Cs2PdO2 [Cmc21, no. 36] | HLE17 | hole conductivity effective mass (directional harmonic mean): 2.832 m0
Ta4SiCN2 [Pmm2] | rMS-RPBEl | mean atomic volume: 12.4 Å³/atom
Ti5Ru [Cmmm] | HISS | density of states N(E) averaged over approximately EF ± 0.2 eV: 0.664 states/eV per atom
Ba2LaRuO6 [R-3], -1% uniaxial strain along [0001] | r²SCAN (remark: not the ground state) | maximum site-projected spin moment: 1.817 Bohr magnetons | E_strain: 0.560 meV per atom | axial stress under uniaxial loading (tensile positive): -1.150 GPa; vs experiment: unstrained Ba2LaRuO6 (P-1): ordered moment 1.96 μB (powder, for Ru, neutron diffraction)